Calculated properties

Calculations on tetragonal CsNaLiTaS4 (I-4) (P = 3 GPa) with r2SCAN+D3(BJ)+SOC yield a volume per atom of 25 Å³/atom.
Calculations on tetragonal BaLaCuS4 (I4mm) with HSE06 hybrid DFT yield a volume per atom of 22 Å³/atom.
Calculations on high-pressure clinoenstatite (magnesium metasilicate) (C2/c) with PET-OMat-S (machine-learned potential) yield a volume per atom of 11 Å³/atom. Measurements on MgSiO3 (Pbca) find a volume of 10.41 Å³/atom (diffraction).
With SG4, we obtain for tetragonal TaCu3Zn2 (P4/mmm) a volume per atom of 13 Å³/atom.
With PET-OMat-S (machine-learned potential), we obtain for ilmenite-type zinc metatitanate (R-3) (-1.2% equibiaxial strain in (0001)) a volume per atom of 11 Å³/atom.
Calculations on orthorhombic SrCa2O3 (Immm) with DFT-LDA yield a volume per atom of 15 Å³/atom.
With DFT (PBEsol), we obtain for hexagonal Rb2Ga2SiGe (P-6m2) (+3% equibiaxial strain in (0001)) a volume per atom of 30 Å³/atom.
With WC, we obtain for monoclinic NaNiO2 (sodium nickelate) (P21/c) a volume per atom of 10 Å³/atom. In experiments on NaNiO2 (C2/m), the volume is 9.98 Å³/atom (diffraction).
With DFT (PBEsol), we obtain for tetragonal ZnAl2SnN4 (I-4) a volume per atom of 12 Å³/atom.
With optPBE-vdW, we obtain for tetragonal KMg4PAs2 (P4/mmm) a volume per atom of 25 Å³/atom.
With BEEF-vdW, we obtain for NaCl-type tin monoselenide a volume per atom of 29 Å³/atom. In the lab, SnSe (Fm-3m) shows a volume of 27.27 Å³/atom (diffraction).
With r2SCAN meta-GGA, we obtain for orthorhombic HfRu2In (Immm) a volume per atom of 17 Å³/atom.